compound  symmetry  case  method  remark  result  measured
PdAu$_{2}$Sn$_{4}$  R$\bar{3}$m  -  r2SCAN-L  doubtful: it includes the strain energy of another functional's geometry  formation energy -0.15 eV/atom  -
VNbO$_{4}$  C2/c  -  r2SCAN  -  largest spin moment on one atom 1.766 μB; energy relative to the P-421m structure 83.75 meV/atom  -
CsRbNbCl4Br2  I-4m2  -  r2SCAN  -  density of states within about 0.2 eV of the Fermi level 1.211 states/eV per atom  -
NiAs-type MgTe  P63/mmc  +0.5% uniaxial strain along [1-100]  SCAN0  -  computed smallest direct gap 3.827 eV; energy relative to the unstrained cell 0.113 meV/atom; uniaxial stress, positive in tension 0.334 GPa  unstrained MgTe (F-43m): band gap 3.6 eV
YReNi$_{4}$  F$\bar{4}$3m  -  rMS-RPBEl  -  density of states within about 0.2 eV of the Fermi level 1.011 states/eV per atom; spin polarisation near the Fermi level -30.47 %; largest spin moment on one atom 1.611 μB  -
Fe$_{6}$GaMg  P4/mmm  -  PBEsol  -  elastic constant C13 141.9 GPa; elastic constant C33 170.8 GPa; elastic constant C44 125.8 GPa; largest spin moment on one atom 2.505 μB; Poisson's ratio (Hill average) 0.337  -
Mg$_{3}$N$_{2}$  R$\bar{3}$c  -  PBEsol  -  computed band gap 1.23 eV  Mg3N2 (Ia-3): band gap 2.8 eV
C$_{2}$H$_{4}$N$_{2}$Se$_{2}$  P2$_{1}$/c  -  HSE06+D3  -  computed smallest direct gap 2.736 eV; hole mass (harmonic mean over directions) 1.277 m_e  -
Pt2PdSe6  P-31m  -  HSE06+D3(BJ)  -  density of states within about 0.2 eV of the Fermi level 0.174 states/eV per atom  -
LuCuO$_{2}$  R$\bar{3}$m  -  PBEsol  -  mean electron effective mass 0.64 m_e  -
Ge$_{7}$Si  P$\bar{4}$m2  -  GFN1-xTB (tight binding)  -  volume 24.0 Å³/atom  -
IrPd$_{3}$  Pm$\bar{3}$m  -  LDA  doubtful  density of states within about 0.2 eV of the Fermi level 1.333 states/eV per atom; mean Fermi velocity 3.338 10⁵ m/s  -